Computed values

Mg2SiO4 [P-3m1], +3% biaxial strain in the (0001) plane, other dimensions held / r2SCAN (remark: without LO-TO splitting) / ω_max(Γ) 959 cm-1; vs experiment: unstrained Mg2SiO4 (spinel, Fd-3m): highest zone-centre phonon 837 cm⁻¹ (powder, micro-Raman)
LaHfAs [P4/nmm] / HSEsol / DOS within ~0.2 eV of EF 0.543 states/eV per atom / arithmetic mean of the Voigt and Reuss shear moduli 41.49 GPa / Young's modulus E in the Hill approximation 107.9 GPa / elastic modulus C11 139.1 GPa / elastic modulus C12 81.72 GPa / elastic modulus C13 54.18 GPa
ordered Cs₀.₅Rb₀.₅VN₂ [F4̄3m] / LDA (remark: doubtful: it includes the strain energy of another functional's geometry) / ΔEf -1.1 eV per atom
Ca₃MgO₄ [Cmmm], under uniaxial strain of +1.6% in the [001] direction / r2SCAN / V/N 13 Å^3/atom
AlB2N3 [Cm], at 16 GPa / LDA / V/N 8 Å^3/atom
In₅GaAs₆ [C222] / PBE0 / computed band-gap energy 1.0 eV
BeZnS₂ [P4̄m2] / WC / reciprocal of the direction-averaged inverse hole effective mass 0.435 m_e
ordered Mg₀.₂Zn₀.₈S₀.₆Te₀.₄ [Imm2], under uniaxial strain of +2% in the [100] direction / RS-DDH / computed band-gap energy 2.3 eV
ordered In₀.₅Ga₀.₅S₀.₇₅Se₀.₂₅ [Cm], biaxially strained by +1% in the (100) plane / HSE06+D3(BJ) / softest optical mode frequency at q = 0 (negative if unstable) 54.45 cm-1
SrCr₂C₂ [I4/mmm] / SCAN / DOS within ~0.2 eV of EF 0.477 states/eV per atom / spin polarization P close to the Fermi level 24.43 % / highest spin magnetic moment among all atomic sites 1.946 μB
Ti₄C₅ [I4/m] / GFN1-xTB (tight binding) / V/N 11 Å^3/atom
barium azide [Fddd] / optPBE-vdW (remark: without LO-TO splitting) / ω_max(Γ) 2154 cm-1
La2Pd2O5 [P42/m], +4.5% shear strain between [001] and [110] / CHGNet 0.3.0 (machine-learned potential) / E(ε) − E(0) 1.255 meV atom⁻¹ / tangential stress 0.688 GPa
wurtzite-derived Mg₂SbN₃ [Cmc2₁] / r2SCAN (remark: without LO-TO splitting) / ω_max(Γ) 747 cm-1
wurtzite magnesium telluride, biaxially strained by +1.5% in the (0001) plane / HSE06 / V/N 34 Å^3/atom; vs experiment: unstrained MgTe (P63mc): volume 33.00 Å³/atom (diffraction)
Pb₂CdSnSe₄ [P2/m] / LDA / computed band-gap energy 0.0 eV
BaAgIn₂Ge [Imm2], keeping the BaMgIn₂Ge lattice / HSE06 / DOS within ~0.2 eV of EF 0.260 states/eV per atom
Mg₆Ga₃Si₂Ge [C2], biaxially strained by -1.6% in the (001) plane / PET-OMAD-S (machine-learned potential) / V/N 19 Å^3/atom
Mo2SSeTe2 [R3m] / rVV10 / V/N 23 Å^3/atom
MoO2Cl2 [Pmc21] / rVV10 / V/N 24 Å^3/atom
SrBi₂Al₂O₇ [R32] / PBEsol (remark: without LO-TO splitting) / ω_max(Γ) 909 cm-1
ordered Ga₁.₅Al₀.₅NP [P3m1], under uniaxial strain of +1.5% in the [112̄0] direction / PBEsol / DOS within ~0.2 eV of EF 0.084 states/eV per atom / E(ε) − E(0) 1.298 meV atom⁻¹ / σ (uniaxial, tension positive) 1.876 GPa
CdHg2Mg2Te5 [R3m] / PET-OMAD-S (machine-learned potential) / V/N 34 Å^3/atom
Hf₄CuN₂S [P6̄m2] / PBEsol / DOS within ~0.2 eV of EF 0.468 states/eV per atom / arithmetic mean of the Voigt and Reuss shear moduli 98.76 GPa / Young's modulus E in the Hill approximation 251.5 GPa / elastic modulus C11 316.5 GPa / elastic modulus C12 120.4 GPa / elastic modulus C13 124.4 GPa